First-principles data

At the r²SCAN level, WSiC2 (P3m1) (on the lattice of WAlC2) shows a density of states within about 0.2 eV of the Fermi level of 0.313 states/eV per atom, a mean Fermi velocity of 3.914 10⁵ m/s, a Drude plasma energy (mean over directions) of 3.561 eV, a Drude plasma energy (in the basal plane) of 3.586 eV, a Drude plasma energy (along c) of 3.512 eV and a resistivity times mean free path, ρλ (mean over directions) of 20.11 10⁻¹⁶ Ω m².

At the PBEsol level, NbIr (Pmma) (using the WIr cell parameters) shows a density of states within about 0.2 eV of the Fermi level of 0.897 states/eV per atom.

According to WC, TaVN (P4/nmm) has a density of states within about 0.2 eV of the Fermi level of 0.430 states/eV per atom.

Experiment gives unstrained Li (Im-3m) a plasma energy of 6.4 eV (Drude fit to optical data). At the PBEsol level, Li (Im-3m) ((111)-plane biaxial strain: -2.25%, cell clamped out of plane) shows a density of states within about 0.2 eV of the Fermi level of 0.477 states/eV per atom, a mean Fermi velocity of 8.316 10⁵ m/s, a Drude plasma energy (mean over directions) of 6.818 eV, a Drude plasma energy (in the basal plane) of 6.850 eV, a Drude plasma energy (along c) of 6.755 eV and a resistivity times mean free path, ρλ (mean over directions) of 9.131 10⁻¹⁶ Ω m².